DFT results

MgS (space group P63mc) was studied in DFT (PBEsol) (remark: without LO-TO splitting), where its highest-frequency Γ mode without LO–TO splitting equals 420 1/cm. Measurements on MgS (Fm-3m) find a highest zone-centre phonon of 240 cm⁻¹ (infrared spectroscopy).
Within DFT (PBEsol), hexagonal Gd2O3 (space group P-3m1) (+2.25% shear strain between [1-100] and [0001]) (remark: without LO-TO splitting) is found to have a highest-frequency Γ mode without LO–TO splitting of 476 1/cm. In experiments on unstrained Gd2O3 (Ia-3), the highest zone-centre phonon is 569 cm⁻¹ (powder, Raman).